Simulation summary

## CGe3Si6 in Imm2
PBEsol results
calculated E_gap: 0.0 eV

## NbMo in Imma
HSE06 results
calculated E_gap: 0.0 eV

## GeS2 in P42/nmc
HSE06+D3(BJ) results
calculated E_gap: 2.4 eV
lab value: GeS2 (amorphous): optical gap 3.2 eV (298 K, approximate)

## Ti2TaW2N5 in P3m1
HSE06 results
calculated E_gap: 0.0 eV

## CN in Pnnm, +1% uniaxial deformation along [010]
B3LYP results
calculated E_gap: 5.7 eV

## LiAlSe2 in I4/mcm
LDA results
calculated E_gap: 2.3 eV
lab value: LiAlSe2 (Pna21): band gap 3.6 eV (powder, optical band gap)

## Al3P2As in I-4m2, (110)-plane biaxial strain: +1%
HSE06@PBE results
calculated E_gap: 2.1 eV

## LuBiO3 in R-3, at 6 GPa
TASK results
calculated E_gap: 3.7 eV

## AgSn2 in C2/m
HSE06 results
calculated E_gap: 0.0 eV

## Fe2CrCSn in P4/mmm
mBEEF results
calculated E_gap: 0.0 eV

## Ti2Pd3Ag in P4mm, with the lattice vectors of Hf2Pd3Ag
HSE06 results
calculated E_gap: 0.0 eV

## Zn4O3S in I-42m
PBEsol results
calculated E_gap: 0.8 eV

## Ga6Se5S in P3m1, at 6 GPa
TASK results
calculated E_gap: 1.6 eV

## Sr2SnO4 in P21/m, P = 4 GPa
GW (G0W0 from r2SCAN) results
calculated E_gap: 4.7 eV
lab value: Sr2SnO4 (Cmce) at ambient pressure: optical gap 4.6 eV (roughly, at an unstated temperature, by optical absorption)

## ordered In0.5Ga0.5Se in Pmn21
LDA results
calculated E_gap: 0.5 eV

## VCuAl2 in P4/mmm, on the lattice of VPtAl2
SCAN results
calculated E_gap: 0.0 eV

## ordered Mg0.25Hg0.25Zn0.5S in I-42m
DD-r2SCANH results
calculated E_gap: 3.2 eV

## CaRh3SiGe in P-6m2
r2SCAN+D3(BJ)-ATM+SOC results
calculated E_gap: 0.0 eV

## MnFe2Al3 in P4/mmm, at 12 GPa
WC results
calculated E_gap: 0.0 eV

## ZrNb2W3 in P4/mmm
HSE06 results
calculated E_gap: 0.0 eV

## CuInGa4Se8 in P-42m
HSE06 results
calculated E_gap: 1.4 eV

## ordered GaP0.75Sb0.25 in R3m
AM05 results
calculated E_gap: 0.0 eV

## Ta2O5 in Pmmn
HSE06 results
calculated E_gap: 3.8 eV
lab value: Ta2O5 (phase not stated): band gap 4.0 eV

## ordered Mg0.25Cd0.75Se0.25Te0.75 in R3m, +3.6% shear, axes [11-20] and [0001]
r²SCAN results
calculated E_gap: 1.3 eV

## ordered PbSe0.25Te0.75 in R-3m
HSE06 results
calculated E_gap: 1.1 eV

## Ca2ScTaO6 in I4/m
PBEsol0+SOC results
calculated E_gap: 5.9 eV

## ScPdAg in Cmcm, +4.5% shear strain between [010] and [100]
HSE06 results
calculated E_gap: 0.0 eV

## Ga3BNP3 in Cm, with the lattice vectors of Ga3BNAs3
LDA results
calculated E_gap: 0.0 eV

## SbOBr in P4/nmm
HSE06+D3(BJ) results
calculated E_gap: 2.2 eV

## ordered Ga0.5In0.5SbTe3 in Imm2
HSE06 results
calculated E_gap: 0.0 eV

## Cu2MgSiS3Te in Cm
HSE06 results
calculated E_gap: 2.2 eV

## CaGa2Se2Te2 in Cccm
r²SCAN results
calculated E_gap: 1.3 eV